formula, symmetry, experimental value, theory, B_0 [GPa]
lithium niobite (LiNbO2), -, -, r2SCAN+rVV10, 171
Hg2ZnS3, "Cmc21, #36", -, r2SCAN+rVV10, 68
Ag2MoO4, Fd-3m, -, r2SCAN, 84
NiIrSb6, "C2/m, #12", -, r2SCAN+rVV10, 95
Na24Er7InBr48, "P-1, #2", -, r2SCAN+rVV10, 22
TlPrS2, "R-3m, #166", -, r2SCAN+rVV10, 48
HfCoIn, "Cmcm, #63", -, r2SCAN, 100
ZrTe4, P4/mcc, -, r2SCAN, 28
RuTa11N12, "R32, #155", -, r2SCAN, 349
VBO4, "I-4, #82", -, r2SCAN, 20
Ni8Ge, "I4/mmm, #139", -, r2SCAN, 211
RhSe2 (rhodium diselenide), "Pnma, #62", -, r2SCAN, 102
Sr2NiRh3, "R-3m, #166", -, r2SCAN, 106
TiAsTe, "Immm, #71", -, PBEsol, 97
ordered Sb2Te1.5Se1.5, "Pmc21, #26", -, r2SCAN+rVV10, 21
CuGaSnSe4, "I-4, #82", -, r2SCAN, 39
Ca3C3Cl2, Cmcm, -, r2SCAN, 62
CsCl-type LiPd, "Pm-3m, #221", -, r2SCAN, 82
HfPd9Sn2, P4/mmm, -, r2SCAN, 174
kagome Fe3Sn2, R-3m, -, r2SCAN, 81
Ba2NbO4, "I4/mmm, #139", -, r2SCAN+rVV10, 129
Mg2In2Te5, "P-3m1, #164", -, r2SCAN, 22
Sr2Ag6In, "P-3m1, #164", -, PBEsol, 63
α-stannous sulfide, -, bulk modulus = 36.6 GPa (synchrotron powder XRD under pressure), r2SCAN+rVV10, 32